r2SCAN+rVV10 predicts that orthorhombic AuBiK2 [#63] has a formation energy of -0.49 eV/atom. DFT-r2SCAN predicts that KNaSiF6 [F-43m] has a volume of 13.8 Å³/atom. As measured, KNaSiF6 (Pnma) has a volume of 13.94 Å³/atom (diffraction). r2SCAN+rVV10 gives orthorhombic Br4Li2Mg [#65] a volume of 23.0 Å³/atom. DFT-r2SCAN gives monoclinic CuMnO5P [#15] a density of 4.38 g/cm³ and a cohesive energy of 4.99 eV/atom. DFT-r2SCAN predicts that ZrTiNi2Sn2 [R3m] has a net magnetic moment of 0.00 μB/atom. DFT-r2SCAN gives cubic AuNi4Y [#216] (NSP calculation) a volume of 13.8 Å³/atom. r2SCAN+U gives rhombohedral In4O14ReV3 [#166] a net magnetic moment of 0.00 μB/atom. r2SCAN+U gives Ag3Ti2F14 [P-1] a density of 3.29 g/cm³ and an energy above competing phases of 33 meV/atom. DFT-HSE06 predicts that rhombohedral HfO2S2Zr [#160] has a calculated least direct gap of 3.36 eV. DFT-r2SCAN gives wolframite indium tantalate [#13] a static dielectric constant of 17.0. DFT-r2SCAN predicts that tetragonal AgCs2CuTe4 [#119] has a formation energy of -0.58 eV/atom. DFT-r2SCAN gives tetragonal K2LaNbO5 [#129] a formation energy of -2.88 eV/atom. r2SCAN+U gives K3FeO4 [P212121] a formation energy of -1.53 eV/atom. HSE06+D3 predicts that orthorhombic BeBr2 (beryllium bromide) [#29] has a volume of 24.4 Å³/atom. When BeBr2 (Ibam) is measured, the volume is 26.77 Å³/atom (diffraction). DFT-PBE gives VIr3 [I4/mmm] a formation energy of -0.45 eV/atom. DFT-r2SCAN predicts that TiNiSi-type GeMnNi has a formation energy of -0.32 eV/atom. DFT-HSE06 gives trigonal S6TiZr2 [#162] a calculated band gap of 1.41 eV. r2SCAN+U predicts that hexagonal Cs2F6MnV [#187] has a calculated band gap of 3.02 eV. DFT-r2SCAN predicts that LuMn2 [Cmcm] has a density of 8.62 g/cm³, an energy above competing phases of 15 meV/atom, a cohesive energy of 3.70 eV/atom and a states at Fermi level of 0.72 per eV per atom. DFT-r2SCAN predicts that hexagonal CaLaNi4Zn6 [#191] (NSP calculation) has a density of 7.09 g/cm³, a cohesive energy of 3.11 eV/atom and a states at Fermi level of 0.559 per eV per atom. DFT-PBE predicts that rhombohedral Ru3SiU2 [#166] has a volume of 16.6 Å³/atom. DFT-PBE gives tetragonal FeLaSi [#129] a volume of 20.1 Å³/atom. DFT-PBE predicts that orthorhombic ErRh2Si [#63] has a volume of 17.6 Å³/atom. DFT-r2SCAN predicts that orthorhombic CrLi2O3 [#70] has a net magnetic moment of 0.00 μB/atom. DFT-r2SCAN gives Ac2MgSb4 [P-4m2] a density of 6.89 g/cm³, an energy above competing phases of 21 meV/atom, a cohesive energy of 3.68 eV/atom and a states at Fermi level of 0.23 per eV per atom. r2SCAN+rVV10 with independent particles and r2SCAN+rVV10's gap gives rhombohedral PbCO3 (lead carbonate) [#160] (gap: own, wavelength: 589, thickness: 500) an electronic permittivity by independent particles of 4.35. vdW-DF-cx predicts that rhombohedral ClNbSe [#160] has a net magnetic moment of 0.00 μB/atom. r2SCAN+rVV10 gives cubic AgCs2CuF6 [#225] a formation energy of -2.29 eV/atom. DFT-HSE06 predicts that orthorhombic NbNd3O7 [#63] (remark: 4f levels left out) has a calculated least direct gap of 4.46 eV. DFT-r2SCAN predicts that hexagonal B2Co3Y [#191] has a volume of 10.7 Å³/atom. Measurements on it find a volume of 11.11 Å³/atom (diffraction). DFT-r2SCAN gives orthorhombic AsAu7Ba [#59] a density of 14.00 g/cm³, an energy above competing phases of 41 meV/atom, a cohesive energy of 3.53 eV/atom and a states at Fermi level of 0.34 per eV per atom. DFT-r2SCAN gives Li2CoS2 [Cm] a density of 2.62 g/cm³ and a cohesive energy of 3.77 eV/atom.